| Crystal | Symmetry | Case | lab value | Functional | Result |
|---|---|---|---|---|---|
| Ta2O5 | C2/m | +2.4% uniaxial strain along [001] | unstrained Ta2O5 (Amm2): band gap 4.0 eV (powder, diffuse reflectance) | HSE06 hybrid DFT | calculated minimum vertical band gap 4.918 eV; energy difference ΔE with respect to the unstrained lattice 0.092 meV atom⁻¹; σ (uniaxial, tension positive) 0.257 GPa |
| C₈H₄I₂O₂ | C2/c, no. 15 | - | - | DD-r2SCANH+SOC | calculated minimum vertical band gap 5.735 eV |
| Ba₂Sr₂SiGeS₈ | Pm, no. 6 | - | - | MS1 | calculated minimum vertical band gap 3.340 eV |
| Ba₃SrGe₂O₈ | Amm2, no. 38 | - | - | WC | calculated minimum vertical band gap 2.567 eV |